Calculated properties

| Formula | Space group | experimental value | Functional | Remark | Result |
|---|---|---|---|---|---|
| ordered Ga0.75Al0.25As | Pmm2, no. 25 | - | DFT-LDA | - | volume 22 Å³/atom |
| SnGe3Te4 | C2/m | Ge0.75Sn0.25Te (alloy, R3m): longitudinal speed of sound 3 km/s (resonant ultrasound spectroscopy), transverse speed of sound 1.6 km/s (resonant ultrasound spectroscopy); SnGe3Te4 (alloy, R3m): shear modulus 16.5 GPa (resonant ultrasound spectroscopy at room temperature), Young's modulus 42.9 GPa (resonant ultrasound spectroscopy at room temperature), Poisson's ratio 0.29 (resonant ultrasound spectroscopy at room temperature) | DFT-LDA | - | shear modulus (Hill average) 40.00 GPa; Young's modulus (Hill average) 96.12 GPa; Poisson's ratio (Hill average) 0.201; longitudinal speed of sound in a polycrystal 4.034 km/s; transverse speed of sound in a polycrystal 2.466 km/s; elastic Debye temperature 271.1 K |
| Ge3Si2C | P3m1, no. 156 | - | GFN1-xTB (tight binding) | - | elastic constant C33 166.5 GPa; elastic constant C44 31.15 GPa |
| ZnTaNbO6 | P42nm | - | DFT (PBEsol) | - | theoretical band gap 2.5 eV |
| LuY | P-6m2, no. 187 | - | MACE-MPA-0 (machine-learned potential) | - | volume 31 Å³/atom |
| PbMgSeTe | P3m1, no. 156 | - | DFT (PBEsol) | - | lattice constant a 4.291 Å; lattice constant c 8.585 Å; density 5.313 g/cm³; mean distance to the nearest neighbour 2.762 Å; shortest distance from Pb to its first shell of neighbours 3.004 Å; longest distance from Pb to its first shell of neighbours 3.308 Å |
| YSi2NbO8 | I-4m2, no. 119 | - | MACE-MPA-0 (machine-learned potential) | without LO-TO splitting | highest zone-center phonon frequency 994 cm-1 |
| Ge2In2O5 | P-3m1, no. 164 | - | DFT-LDA | doubtful: it includes the strain energy of another functional's geometry | formation energy -1.3 eV/atom |